Q: What does PBEsol give for K2CdSe2O6 [R-3m] (-0.5% biaxial strain in the (0001) plane)?
A: The volume is 16.1 Å³ per atom.
In the lab, unstrained K2CdSe2O6 (R-3m) shows a volume of 16.14 Å³/atom (298 K, diffraction).

Task: estimate the GFN1-xTB (tight binding) result for GaB3N2P2 [P-6m2].
Answer: volume 13.5 Å³ per atom

Task: estimate the r2SCAN+rVV10 result for Ba2HfSe6Ti [P-3m1, #164].
Answer: electronic DOS in a window of about ±0.2 eV centered on the Fermi energy 0.211 states/eV per atom

Task: estimate the r2SCAN+D4 result for gamma-gallium(II) selenide [R3m, #160] (+1.5% equibiaxial strain in (0001)) (remark: without LO-TO splitting).
Answer: highest phonon wavenumber at q = 0 (without LO–TO splitting) 304 cm⁻¹
As measured, unstrained GaSe (γ, R3m) has a highest zone-centre phonon of 307.4 cm⁻¹ (single crystal, 298 K, A1 mode, Raman scattering).